[PET-OMat-S (machine-learned potential)] silver monofluoride (space group Pm-3m): volume = 13.8 Å³ per atom; vs experiment: AgF (Fm-3m): volume 14.89 Å³/atom (diffraction)